First-principles data

Q: What does PET-OMAD-S (machine-learned potential) give for LiYTe2 (R-3m)?
A: The formation energy is -1.32 eV per atom.

Q: What does PET-OMat-S (machine-learned potential) give for Nb3Co2Ga3 (P-62m)?
A: The G_Hill is 50.54 GPa, the isotropic Young's modulus in the Voigt–Reuss–Hill (VRH) scheme is 136.8 GPa, the elastic stiffness coefficient c11 is 227.3 GPa, the elastic stiffness coefficient c12 is 93.77 GPa, the elastic stiffness coefficient c13 is 145.7 GPa and the elastic stiffness coefficient c33 is 173.3 GPa.

Task: estimate the PET-OMat-S (machine-learned potential) result for TaMn4Ru (F-43m).
Answer: frequency of the lowest Γ-point optical mode (negative values denote imaginary frequencies) 108.0 1/cm

Task: estimate the hybrid DFT (HSE06) result for CaAl2SiSn (P3m1).
Answer: theoretical bandgap energy 0.00 eV

Q: What does DFT (r2SCAN) give for LiTaIrAl (F-43m) (under biaxial strain of +1.5% in the (001) plane)?
A: The energy relative to the unstrained structure is 5.566 meV per atom and the average in-plane stress (tensile positive) is 4.101 GPa.

Task: estimate the DFT-PBEsol result for RbBiSTe (R3m) (remark: without LO-TO splitting).
Answer: highest optical phonon frequency at Γ 205 1/cm

Task: estimate the vdW-DF3-opt2 result for PbF3 (Fm-3m) (remark: doubtful: it includes the strain energy of another functional's geometry).
Answer: formation energy -2.19 eV per atom

Q: What does DFT-PBEsol give for Cs2TeCl4Br2 (I4/mmm)?
A: The static dielectric constant κ is 8.0.

Task: estimate the DFT-PBEsol result for Cu2ZnSnSe2S2 (P-421m) ((2,2) superlattice).
Answer: formation energy -0.42 eV per atom

Q: What does r2SCAN+D3(BJ)-ATM give for InB3Sb2As2 (Amm2) (-4.5% biaxial strain in the (001) plane, other dimensions held)?
A: The DOS near E_F (about ±0.2 eV) is 0.175 states/eV per atom, the energy relative to the unstrained structure is 52.42 meV per atom and the average in-plane stress (tensile positive) is -10.76 GPa.

Q: What does DFT-PBEsol give for La2InSi (Amm2)?
A: The DOS near E_F (about ±0.2 eV) is 1.011 states/eV per atom, the ⟨v_F⟩ is 2.289 10⁵ m/s, the G_Hill is 27.68 GPa, the isotropic Young's modulus in the Voigt–Reuss–Hill (VRH) scheme is 71.82 GPa, the orientationally averaged unscreened plasma frequency is 2.700 eV and the direction-averaged ρλ is 19.03 10⁻¹⁶ Ω m².

Q: What does DFT-PBEsol give for BaIrSiO6 (P312)?
A: The net magnetic moment μ is 0.14 μ_B/atom.

Task: estimate the RPA@r2SCAN result for Ba2SH2 (P-3m1).
Answer: formation energy -1.35 eV per atom

Q: What does DFT (LDA) give for Ti3IrCo2 (P4/mmm) (remark: doubtful: it includes the strain energy of another functional's geometry)?
A: The formation energy is -0.56 eV per atom.

When In0.5Al0.5P (zincblende random alloy, F-43m) is measured, the smallest direct gap is 2.6 eV (film, low-temperature optical absorption).
Task: estimate the hybrid DFT (HSE06) result for ordered In0.5Al0.5P (P-4m2) (under biaxial strain of +1% in the (001) plane).
Answer: theoretical lowest direct band-gap energy E_dir 2.473 eV

Task: estimate the mBEEF result for ordered Zr0.75Ti0.25Se0.5Te1.5 (P2/m).
Answer: DOS near E_F (about ±0.4 eV) 0.290 states/eV per atom

Q: What does DFT-PBEsol give for WRuRhPt (Pmmm) (on the lattice of NbRuRhPt)?
A: The mean distance to the closest neighbouring atom is 2.708 Å and the average of the 12 shortest interatomic distances from the W site is 2.738 Å.

Q: What does DFT (r2SCAN) give for TaWMo4 (P-3m1)?
A: The volumetric mass density is 12.94 g/cc, the mean distance to the closest neighbouring atom is 2.743 Å, the lattice parameter along the a axis is 4.489 Å, the cell parameter along the c axis is 5.506 Å and the average of the 8 shortest interatomic distances from the W site is 2.753 Å.

Q: What does DFT-PBEsol give for RbVI6 (C2/m)?
A: The theoretical bandgap energy is 0.00 eV.

Task: estimate the AFQMC result for AgCNS (R3m).
Answer: cohesive energy 4.313 eV per atom

Task: estimate the r2SCAN+SOC result for TiRuCN (Pmm2).
Answer: V/N 9.8 Å^3/atom

Q: What does r2SCAN+rVV10 give for Ba4CuPdO6 (C2/m)?
A: The DOS near E_F (about ±0.4 eV) is 0.175 states/eV per atom.

In the lab, unstrained Sc2Si2O7 (C2/m) shows a refractive index of 1.803 (at 589 nm, greatest principal value).
Q: What does HSE06+BSE give for thortveitite (Sc2Si2O7) (C2/m) (+1% uniaxial strain along [001], other dimensions held)?
A: The lowest direct exciton binding energy is 1.149 eV, the spectral position of the lowest-energy bright exciton is 5.769 eV and the BSE refractive index at 589 nm is 1.871.

Q: What does MACE-MPA-0 (machine-learned potential) give for Ag3Cd2BiO6 (C2/m)?
A: The G_Hill is 22.40 GPa, the isotropic Young's modulus in the Voigt–Reuss–Hill (VRH) scheme is 61.67 GPa, the Poisson's ratio (Voigt–Reuss–Hill average) is 0.377, the longitudinal acoustic velocity (polycrystalline average) is 3.995 km s⁻¹, the speed of sound (shear waves, polycrystal) is 1.777 km s⁻¹ and the θ_D from elastic constants is 233.8 K.